First-principles data

Compound & Symmetry & Case & Functional & Remark & Result & experiment \\
\hline
Pb$_{2}$MnHgO$_{4}$ & P4/mmm, tetragonal & at 7.5 GPa & HSE06 hybrid DFT & - & max. atomic spin moment m$_{s}$ 2.890 μB & - \\
Ba$_{2}$Sc$_{2}$MnO$_{6}$ & I4/mmm, tetragonal & - & DFT (PBE) & - & max. atomic spin moment m$_{s}$ 3.417 μB & - \\
Sr$_{3}$CoC$_{7}$ & Cmcm, orthorhombic & - & DFT (PBE) & - & max. atomic spin moment m$_{s}$ 1.190 μB & - \\
SrAgNiF$_{6}$ & P$\bar{3}$1c, trigonal & - & PBE+U & - & max. atomic spin moment m$_{s}$ 1.830 μB & - \\
Cs$_{2}$AgCrF$_{6}$ & P$\bar{3}$m1, trigonal & - & r2SCAN meta-GGA & - & max. atomic spin moment m$_{s}$ 2.870 μB & - \\
Ba$_{4}$CuCrO$_{6}$ & Cmcm, orthorhombic & - & r2SCAN meta-GGA & - & max. atomic spin moment m$_{s}$ 2.750 μB & - \\
KLaCr2O6 & P4/mmm & at 4 GPa & HSE06 hybrid DFT & - & max. atomic spin moment m$_{s}$ 1.745 μB & - \\
MnNb$_{2}$O$_{6}$ & P4$_{2}$/mnm, tetragonal & -0.8% uniaxial strain along [110] & DFT (PBEsol) & - & max. atomic spin moment m$_{s}$ 3.807 μB; E$_{strain}$ 0.721 meV per atom; uniaxial stress (+ tensile, − compressive) -2.415 GPa & - \\
rhombohedral CrBr$_{3}$ & - & -1.5% biaxial strain in the (0001) plane & r2SCAN+rVV10 & - & max. atomic spin moment m$_{s}$ 3.032 μB & CrBr3 (R-3): ordered moment 2.74 μB (for Cr, extrapolated to 0 K, by neutron diffraction, on a powder) \\
W$_{7}$Fe$_{6}$B$_{8}$ & P2/m, monoclinic & - & DFT (PBE) & - & max. atomic spin moment m$_{s}$ 1.340 μB & - \\
Ba$_{3}$TiCr$_{2}$O$_{9}$ & P6$_{3}$/mmc, hexagonal & - & r2SCAN meta-GGA & - & max. atomic spin moment m$_{s}$ 2.120 μB & - \\
MgCoO$_{2}$ & P3m1, trigonal & - & DFT-LDA & not the ground state & max. atomic spin moment m$_{s}$ 2.377 μB & - \\
B1 Mn1 O4 Pd1 & Pnma, #62 & - & PBE+U & - & max. atomic spin moment m$_{s}$ 4.140 μB & - \\
PrBiTe$_{2}$Cl$_{2}$ & P4mm, tetragonal & +1% uniaxial strain along [110] & r2SCAN meta-GGA & - & max. atomic spin moment m$_{s}$ 1.888 μB & - \\
B2 CoSi & - & - & HSEsol & - & max. atomic spin moment m$_{s}$ 1.014 μB & - \\
SrScCrO$_{4}$ & Pnma, orthorhombic & - & r2SCAN meta-GGA & - & max. atomic spin moment m$_{s}$ 2.740 μB & - \\
BaCuF$_{4}$ & Cmc2$_{1}$, orthorhombic & +3% biaxial strain in the (001) plane & rSCAN & - & max. atomic spin moment m$_{s}$ 0.782 μB & - \\
Li2IrO3 & C2/m & - & vdW-DF-cx & - & max. atomic spin moment m$_{s}$ 0.542 μB & Li2IrO3 (Fddd): ordered moment 0.47 μB (for Ir, for a moment that rotates on an ellipse, at 5.6 K, by neutron diffraction, on a powder) \\
CaCuV4O12 & P-1 & -1.5% biaxial strain in the (001) plane & DFT-LDA & - & max. atomic spin moment m$_{s}$ 0.000 μB & - \\
BiMn2ScO6 & R3 & -2.4% biaxial strain in the (0001) plane & DFT-LDA & - & max. atomic spin moment m$_{s}$ 4.313 μB & - \\
Mn$_{3}$Ta$_{4}$O$_{13}$ & Cm, monoclinic & - & PBE+U & - & max. atomic spin moment m$_{s}$ 4.590 μB & - \\
KNa$_{2}$Fe$_{2}$F$_{7}$ & I4/mmm, tetragonal & - & PBE+U & - & max. atomic spin moment m$_{s}$ 3.760 μB & - \\
Cu$_{2}$VSiO$_{5}$ & P2$_{1}$, monoclinic & - & r2SCAN meta-GGA & - & max. atomic spin moment m$_{s}$ 1.770 μB & - \\
Ca$_{2}$FeTeO$_{6}$ & Fm$\bar{3}$m, cubic & on the lattice of Sr2FeTeO6 & DFT (PBEsol) & - & max. atomic spin moment m$_{s}$ 3.644 μB & - \\
Ba$_{3}$SrMn$_{2}$O$_{6}$ & Cc, monoclinic & - & r2SCAN meta-GGA & - & max. atomic spin moment m$_{s}$ 4.260 μB & - \\
Mn$_{4}$SeTe$_{3}$ & P4mm, tetragonal & +1% biaxial strain in the (001) plane & r2SCAN+rVV10 & - & max. atomic spin moment m$_{s}$ 4.044 μB & - \\
MnW2Si & Fm-3m & - & DFT (PBEsol) & not the ground state & max. atomic spin moment m$_{s}$ 1.767 μB & - \\
MnSe & I-4m2 & -3.6% biaxial strain in the (110) plane & revPBE & - & max. atomic spin moment m$_{s}$ 4.061 μB & - \\
double perovskite La$_{2}$CrFeO$_{6}$ & R$\bar{3}$, rhombohedral & - & HSE06 hybrid DFT & - & max. atomic spin moment m$_{s}$ 4.168 μB & - \\
Ca$_{2}$Ni$_{3}$O$_{5}$ & Immm, orthorhombic & - & r2SCAN meta-GGA & - & max. atomic spin moment m$_{s}$ 1.580 μB & - \\
RbYCrO$_{4}$ & P4/nmm, tetragonal & - & PBE+U & - & max. atomic spin moment m$_{s}$ 2.070 μB & - \\
TiBr$_{3}$ & - & freestanding sheet, -1.5% biaxial strain in its plane & HSE06 hybrid DFT & - & max. atomic spin moment m$_{s}$ 0.920 μB & - \\